Computed values

Sc4CP2 (space group Pbam) | r2SCAN | mean interband contribution to Im ε between 800 and 2500 nm 9.3 | mean absorption cross section per unit volume of a small sphere in water at wavelengths from 700 to 1350 nm 6.9 μm² per μm³ | mean absorption cross section per unit volume of a small sphere in water at wavelengths from 400 to 700 nm 9.8 μm² per μm³
alpha-GeSe (space group Pnma) | HSE06 | calculated smallest valence-to-conduction band separation at the same k-point 1.38 eV; vs measured: smallest direct gap 1.21 eV (orthorhombic layered, 300 K, photoreflectance)